Task: estimate the r2SCAN0 result for orthorhombic O<sub>4</sub>SiSr<sub>2</sub> (Cmc2<sub>1</sub>) (remark: without LO-TO splitting).
Answer: highest-frequency Γ mode without LO–TO splitting 941 cm-1

Task: estimate the r2SCAN result for PrRu2SiC (Cmcm).
Answer: mean atomic volume 15.8 Å³ per atom

Task: estimate the r2SCAN+rVV10 result for ScSb3Te6 (R-3m).
Answer: ΔH<sub>f</sub> -0.45 eV per atom

Task: estimate the r2SCAN result for tetragonal Fe<sub>3</sub>SiV<sub>2</sub> (I4<sub>1</sub>/amd).
Answer: median-to-maximum ratio of the plasma frequencies along the three principal axes 1, flat-surface absorptance averaged over the solar spectrum 41 %, luminous transmittance in daylight (200 nm film) 0.00 %, plasmonic figure of merit −ε′/ε″ at 555 nm 0.00, reflectance at 555 nm 55 % and reflectivity difference ΔR between polarisations at λ = 555 nm 0 points

Q: What does r2SCAN give for orthorhombic S<sub>2</sub>Sc<sub>3</sub>Si (Immm)?
A: The line resistivity at 8 nm linewidth and 300 K (square cross-section, r2SCAN with any spin-orbit coupling correction) is 28.2 micro-ohm cm, the r2SCAN Drude scattering time τ of electrons at 300 K, including any SOC correction is 16.2 fs, the r2SCAN Ziman electron-phonon resistivity at 77 K, SOC-corrected where applicable is 1.55 micro-ohm cm, the plasma frequency ω<sub>p</sub> (r²SCAN, with any spin-orbit correction) is 4.18 eV, the temperature coefficient of the phonon-limited resistivity at 300 K (r2SCAN, with any spin-orbit correction) is 0.401 % per K and the maximum-to-minimum directional resistivity ratio from r2SCAN with any spin-orbit coupling correction is 1.20.

Q: What does r2SCAN+rVV10 give for the (01-18) surface plane of rhombohedral BeS<sub>2</sub>Zn (R3m)?
A: The surface energy γ is 0.71 J m⁻².

Q: What does r2SCAN+rVV10 give for orthorhombic Mg<sub>2</sub>N<sub>3</sub>V (Cmc2<sub>1</sub>)?
A: The volumetric mass density is 3.29 g/cm3, the energy above the lowest-energy combination of other phases is -100 meV per atom and the cohesive energy of the solid is 5.02 eV per atom.

Task: estimate the r2SCAN result for hexagonal BaCF<sub>2</sub>O<sub>3</sub>Zn (P6<sub>3</sub>/m).
Answer: mean atomic volume 12.5 Å³ per atom
Experiment gives it a volume of 12.56 Å³/atom (diffraction).

Task: estimate the AMSET without the carriers' screening of phonons (r2SCAN's bands fitted to HSE06's, with spin-orbit coupling) result for tetragonal As<sub>4</sub>SiSnZn<sub>2</sub> (I-4).
Answer: thermoelectric power from AMSET for 10¹⁹ electrons/cm³ at 900 K -303 μV K⁻¹, Fröhlich scattering rate for electrons in the pristine material at 900 K 29.8 per ps, relative contribution of polar optical phonons to electron scattering in the pure crystal at 900 K 81 % and electrical conductivity at an electron concentration of 10¹⁹ cm⁻³ and 900 K (AMSET) 246 S/cm

Task: estimate the r2SCAN+rVV10 result for orthorhombic CuSi<sub>4</sub>Zr<sub>2</sub> (Cmcm) (species: O2).
Answer: energy released on O<sub>2</sub> uptake 9.43 eV per molecule and gravimetric O<sub>2</sub> uptake in the first step 22.3 %

Q: What does Meep, on r2SCAN with the gap of HSE06 give for rhombohedral Mg<sub>4</sub>Se<sub>3</sub>Te (R3m)?
A: The wire-grid PER at 193 nm is 27.1 dB and the transmission of the wire grid at 193 nm is 28 %.

Task: estimate the r2SCAN0 result for NiAs-type BaO (P6<sub>3</sub>/mmc).
Answer: electronic dielectric constant 3.73, minimum optical phonon frequency at q = 0 81 cm-1 and maximum zone-center phonon frequency with LO-TO splitting 448 cm-1
Experiment gives BaO (Fm-3m) an electronic permittivity of 4 (square of refractive index).

Task: estimate the r2SCAN result for monoclinic HgIn<sub>4</sub>Te<sub>3</sub> (P2/c).
Answer: r2SCAN superconducting gap anisotropy on the Fermi surface 27 %, ξ<sub>0</sub> (clean limit, r2SCAN) 184 nm, defect-free London length λ<sub>L</sub> with the r2SCAN functional 98 nm, electron–phonon coupling constant times mean square phonon energy in r2SCAN 48 meV² and r2SCAN logarithmically averaged phonon energy ħω_log 6.5 meV

Task: estimate the strained cells' levels (r2SCAN, without spin-orbit coupling) result for tetragonal Mg<sub>3</sub>Te<sub>4</sub>Zn (I-42m) (temperature: 900, bands: hse06, carriers: holes, doping: 19).
Answer: DP constant for holes 1.3 eV

Q: What does Boltzmann equation in r2SCAN+rVV10 give for trigonal Mg<sub>2</sub>Sb<sub>2</sub>Sr (P-3m1) (temperature: 300, grain: 2)?
A: The orientation-averaged phonon thermal conductivity at 300 K from r²SCAN Boltzmann transport calculations is 8.10 W m⁻¹ K⁻¹, the smallest principal value of the lattice thermal conductivity tensor at 300 K from the Boltzmann transport equation with r²SCAN is 7.78 W m⁻¹ K⁻¹, the lattice thermal conductivity anisotropy ratio κ<sub>max</sub>/κ<sub>min</sub> at 300 K (BTE, r2SCAN) is 1.06, the mean fractional phonon linewidth at T = 300 K from r²SCAN Boltzmann transport calculations is 0.89 %, the Wigner coherence term as a fraction of the total lattice thermal conductivity at 300 K (r2SCAN, Boltzmann transport) is 0.86 % and the average lattice thermal conductivity at 300 K for a grain size of 2 nm (BTE, r2SCAN) is 0.677 W m⁻¹ K⁻¹.

Task: estimate the r2SCAN result for Pd2AgGa (P4/mmm).
Answer: shear elastic modulus 46 GPa and Young's modulus 125 GPa